tungsten trioxide (WO3) in P4/nmm by PET-OMAD-S (machine-learned potential) => second-order elastic constant C44 57.97 GPa
GaY4N5 in R3m by PET-OMat-S (machine-learned potential) => second-order elastic constant C44 22.36 GPa
YIn2GaO6 in P-6m2 by MACE-MPA-0 (machine-learned potential) => second-order elastic constant C44 52.97 GPa, ν_VRH 0.355, longitudinal acoustic velocity (polycrystalline average) 5.949 km/s, S-wave velocity of the polycrystalline material 2.820 km/s, Debye temperature derived from elastic moduli 395.3 K
ordered Hg0.5Zn0.5Te in R3m by DFT-PBEsol => second-order elastic constant C44 16.14 GPa, ν_VRH 0.326, longitudinal acoustic velocity (polycrystalline average) 3.143 km/s, S-wave velocity of the polycrystalline material 1.596 km/s, Debye temperature derived from elastic moduli 169.3 K
Mn4P in Pm-3m by DFT-PBE (remark: not the ground state) => second-order elastic constant C44 16.24 GPa, largest local magnetic moment (spin contribution) 4.129 μ_B, ν_VRH 0.312, longitudinal acoustic velocity (polycrystalline average) 4.806 km/s, S-wave velocity of the polycrystalline material 2.511 km/s, Debye temperature derived from elastic moduli 331.8 K
Mg2GeSiO6 in R3 by SevenNet-0+D3(BJ) (machine-learned potential) => second-order elastic constant C44 83.17 GPa, ν_VRH 0.265, longitudinal acoustic velocity (polycrystalline average) 8.480 km/s, S-wave velocity of the polycrystalline material 4.795 km/s, Debye temperature derived from elastic moduli 753.1 K
Hg2Zn5S6Te in R3m by SevenNet-l3i5 (machine-learned potential) => second-order elastic constant C44 15.57 GPa, ν_VRH 0.358, longitudinal acoustic velocity (polycrystalline average) 3.928 km/s, S-wave velocity of the polycrystalline material 1.848 km/s, Debye temperature derived from elastic moduli 216.5 K
copper (Cu) in Fm-3m by DFT-PBEsol => second-order elastic constant C44 91.95 GPa, ν_VRH 0.342, longitudinal acoustic velocity (polycrystalline average) 5.145 km/s, S-wave velocity of the polycrystalline material 2.524 km/s, Debye temperature derived from elastic moduli 374.5 K [expt.: C44 75.4 GPa (cubic, single crystal, 298 K), Poisson's ratio 0.34 (fcc, 298 K), longitudinal speed of sound 5.01 km/s (298 K), transverse speed of sound 2325 m/s (293 K), Debye temperature 343 K (calorimetric, low temperature)]
face-centered cubic platinum by revPBE => second-order elastic constant C44 64.50 GPa [expt.: C44 76.5 GPa (single crystal, 300 K)]
Pt8In2Te in P4/mmm by MACE-MPA-0 (machine-learned potential) => second-order elastic constant C44 48.52 GPa
Mg2AlGa3O8 in R-3m by SevenNet-l3i5 (machine-learned potential) => second-order elastic constant C44 66.20 GPa, ν_VRH 0.302, longitudinal acoustic velocity (polycrystalline average) 7.567 km/s, S-wave velocity of the polycrystalline material 4.028 km/s, Debye temperature derived from elastic moduli 611.2 K
face-centered cubic palladium by DFT-PBEsol => second-order elastic constant C44 77.62 GPa, ν_VRH 0.380, longitudinal acoustic velocity (polycrystalline average) 4.796 km/s, S-wave velocity of the polycrystalline material 2.113 km/s, Debye temperature derived from elastic moduli 290.5 K [expt.: C44 71.7 GPa (single crystal, 300 K, adiabatic), Poisson's ratio 0.39 (polycrystal, 295 K), longitudinal speed of sound 4.68 km/s (polycrystal), transverse speed of sound 1.958 km/s (298 K, quasi-isotropic), Debye temperature 275 K]
wurtzite gallium phosphide in P6_3mc by PET-MAD-S 1.6 (machine-learned potential) => second-order elastic constant C44 41.60 GPa, ν_VRH 0.239, empirically estimated Vickers hardness 7.613 GPa, longitudinal acoustic velocity (polycrystalline average) 5.963 km/s, S-wave velocity of the polycrystalline material 3.493 km/s, Debye temperature derived from elastic moduli 423.1 K [expt.: GaP (F-43m): Poisson's ratio 0.305 (298 K), Knoop hardness 8.34 GPa, longitudinal speed of sound 6.33 km/s, transverse speed of sound 3.75 km/s, Debye temperature 446 K (300 K)]
B2 CaHg by DFT-PBE => second-order elastic constant C44 25.90 GPa, ν_VRH 0.266, longitudinal acoustic velocity (polycrystalline average) 2.940 km/s, S-wave velocity of the polycrystalline material 1.659 km/s, Debye temperature derived from elastic moduli 182.2 K
cobalt (Co) in Fd-3m by DFT-PBE => second-order elastic constant C44 92.15 GPa, largest local magnetic moment (spin contribution) 1.860 μ_B, ν_VRH 0.310, longitudinal acoustic velocity (polycrystalline average) 5.904 km/s, S-wave velocity of the polycrystalline material 3.097 km/s, Debye temperature derived from elastic moduli 456.7 K [expt.: Co (P63/mmc): ordered moment 1.72 μB (for Co, 0 K, neutron diffraction), Poisson's ratio 0.31 (polycrystal, 295 K), longitudinal speed of sound 5.73 km/s (298 K), transverse speed of sound 3000 m/s, or 3 km/s; Co (phase not stated): Debye temperature 445 K (limit as T approaches 0 K)]
tin (Sn) in P6_3/mmc by DFT-PBEsol => second-order elastic constant C44 19.12 GPa, ν_VRH 0.276, empirically estimated Vickers hardness 3.359 GPa, longitudinal acoustic velocity (polycrystalline average) 3.567 km/s, S-wave velocity of the polycrystalline material 1.983 km/s, Debye temperature derived from elastic moduli 201.3 K [expt.: Sn (I41/amd): Poisson's ratio 0.34 (298 K), Vickers hardness 0.05 GPa, longitudinal speed of sound 3320 m/s, or 3.32 km/s (298 K, rolled), transverse speed of sound 1.61 km/s; Sn (phase not stated): Debye temperature 195 K (calorimetric, low temperature)]